Calculated properties

Crystal, Symmetry, System, Functional, Result, measured
Ga2Al5As7, C2, "+3% (100) biaxial strain, out-of-plane dimension fixed", GFN1-xTB (tight binding), "energy relative to the unstrained cell 16.44 meV/atom; mean in-plane stress, positive in tension 3.591 GPa", -
MgCuBiBr, P4/mmm, -, LDA, calculated band gap 0.0 eV, -
Ba2H3NO6, P-62m, -1% uniaxial strain along [0001], PET-MAD-S 1.6 (machine-learned potential), volume 13 Å³ per atom, "unstrained Ba2H3NO6 (P-62m): volume 13.09 Å³/atom (150 K, diffraction)"
ScInN2, P2/m, -, PBEsol, hole mass (harmonic mean over directions) 0.491 m_e, -
InGa4P2Sb3, R3m, -, PET-OMat-S (machine-learned potential), bulk modulus 51 GPa, -
ZnCdGaSc3O8, R3m, on the lattice of ZnCdGaAl3O8, AM05, hole mass (harmonic mean over directions) 0.965 m_e, -
KLaAsCl, R3m, -, PET-OMAD-S (machine-learned potential), shear modulus (Hill average) 13.23 GPa; Young's modulus (Hill average) 34.29 GPa; elastic constant C11 50.26 GPa; elastic constant C12 24.71 GPa; elastic constant C13 16.75 GPa; elastic constant C33 39.46 GPa, -
TiTaCo3Al3, Pmm2, at 1.5 GPa, PBEsol, lattice constant a 3.607 Å; lattice constant b 3.788 Å; lattice constant c 7.691 Å; density 7.689 g/cm³; mean distance to the nearest neighbour 2.552 Å; shortest distance from Ta to its first shell of neighbours 2.625 Å, -